Computed values

Within PBEsol, B2 Co3 Gd1 (P6/mmm, hexagonal) (-1.5% uniaxial strain along [0001]) is found to have a lattice constant a of 4.997 angstrom, a c of 2.921 angstrom, a density of 9.349 g cm⁻³, an average nearest-neighbor distance ⟨dNN⟩ of 2.192 angstrom, a shortest B nearest-neighbour distance of 2.053 angstrom and a longest center-to-vertex distance in the B coordination polyhedron of 2.053 angstrom. In experiments on unstrained B2 Co3 Gd1 (P6/mmm), a = 5.059, c = 3.019 Å (diffraction).
cotunnite-type BaI2 (+1.5% biaxial strain in the (001) plane) was studied in PBE, where its lattice constant a equals 9.125 angstrom, its unit-cell edge length b equals 5.525 angstrom, its c equals 10.74 angstrom, its density equals 4.797 g cm⁻³, its average nearest-neighbor distance ⟨dNN⟩ equals 3.539 angstrom and its shortest I nearest-neighbour distance equals 3.531 angstrom. Experimentally, BaI2 (Pnma) has a = 8.922, b = 5.304, c = 10.695 Å (diffraction, on the paper's own axes). Experimentally, unstrained BaI2 (orthorhombic, Pnma) has a density of 5.15 g/cm³ (298 K).
Co1 Ni1 Pt1 (Imm2, orthorhombic) (+1% biaxial strain in the (001) plane) was studied in PBE, where its lattice constant a equals 2.679 angstrom, its unit-cell edge length b equals 3.667 angstrom, its c equals 7.811 angstrom, its density equals 13.53 g cm⁻³, its average nearest-neighbor distance ⟨dNN⟩ equals 2.573 angstrom and its shortest Pt nearest-neighbour distance equals 2.569 angstrom.
Br1 Cl1 Li6 O2 (P4/mmm, tetragonal) (+1% biaxial strain in the (001) plane) was studied in r2SCAN, where its lattice constant a equals 3.941 angstrom, its c equals 7.755 angstrom, its density equals 2.606 g cm⁻³, its average nearest-neighbor distance ⟨dNN⟩ equals 2.108 angstrom, its shortest Li nearest-neighbour distance equals 1.903 angstrom and its longest center-to-vertex distance in the Li coordination polyhedron equals 1.974 angstrom.
Within PBEsol, Mg6AuCu (P4/mmm) is found to have a lattice constant a of 4.163 angstrom, a c of 8.548 angstrom, a density of 4.555 g cm⁻³ and an average nearest-neighbor distance ⟨dNN⟩ of 2.944 angstrom.
Within rev-vdW-DF2, Al2NP (P-6m2) is found to have a lattice constant a of 3.615 angstrom, a c of 7.171 angstrom, a density of 2.024 g cm⁻³ and an average nearest-neighbor distance ⟨dNN⟩ of 2.087 angstrom.
Within PBEsol, Cd1 S1 Se3 Zn3 (R3m, rhombohedral) is found to have a lattice constant a of 8.025 angstrom, a c of 9.868 angstrom, a density of 5.227 g cm⁻³ and an average nearest-neighbor distance ⟨dNN⟩ of 2.409 angstrom.
Within PBE, Hf3Zr2C2N3 (R3m) (-1.6% biaxial strain in the (0001) plane) is found to have a lattice constant a of 3.208 angstrom, a c of 40.30 angstrom, a density of 10.87 g cm⁻³, an average nearest-neighbor distance ⟨dNN⟩ of 2.266 angstrom, a shortest N nearest-neighbour distance of 2.234 angstrom and a longest center-to-vertex distance in the N coordination polyhedron of 2.356 angstrom.